Computed values

Li2LaS3 (P-3m1, trigonal); r2SCAN+SOC; formation energy: -1.6 eV/atom
BaMgCu2V2O8 (P-3, trigonal); PBEsol; formation energy: -2.2 eV/atom
PdSe2F (C2221), +1% uniaxial strain along [100]; MACE-MPA-0 (machine-learned potential) (remark: without LO-TO splitting); highest zone-center phonon: 291 cm-1
Hf2GeSb3 (P-4m2); PET-OMat-S (machine-learned potential) (remark: without LO-TO splitting); highest zone-center phonon: 185 cm-1
K2CdO2 (I4/mmm, tetragonal); mBEEF; volume: 22 Å³/atom [observed: K2CdO2 (Pbcn): volume 19.20 Å³/atom (diffraction)]
hexagonal tantalum diboride, uniaxial [11-20] strain of -1%; r²SCAN; lattice constant a: 3.082 Å; lattice constant c: 3.324 Å; density: 12.37 g/cm³; mean distance to the nearest neighbour: 1.989 Å; shortest distance from B to its first shell of neighbours: 1.769 Å; longest distance from B to its first shell of neighbours: 1.785 Å [observed: unstrained TaB2 (P6/mmm): density 12.4 g/cm³ (ceramic, listed as bulk density); unstrained TaB2 (hexagonal, P6/mmm): a = 3.078 Å]
rhombohedral potassium iodate; rSCAN; volume: 17 Å³/atom [observed: KIO3 (P1): volume 17.76 Å³/atom (diffraction)]
Co2InGe2 (P-3m1, trigonal); HSE12s+SOC; density of states within about 0.2 eV of the Fermi level: 0.245 states/eV per atom
RbBaSb (P4/nmm, tetragonal); PET-OMat-S+D3(BJ) (machine-learned potential); shear modulus (Hill average): 6.62 GPa; Young's modulus (Hill average): 17.45 GPa; elastic constant C11: 24.64 GPa; elastic constant C12: 14.98 GPa; elastic constant C13: 9.00 GPa; elastic constant C33: 28.52 GPa
Sr2SnI6 (C2/m, monoclinic), -1.5% equibiaxial strain in (001); HSE06+D3(BJ); lowest optical phonon at the zone centre (negative if imaginary): 19.25 cm⁻¹
LaAgCdSb2 (P3m1), at 3 GPa; DD-RSH-CAM; theoretical smallest direct gap: 0.922 eV
Ag2Ni3Zn (P4/mmm, tetragonal); PBEsol; formation energy: 0.1 eV/atom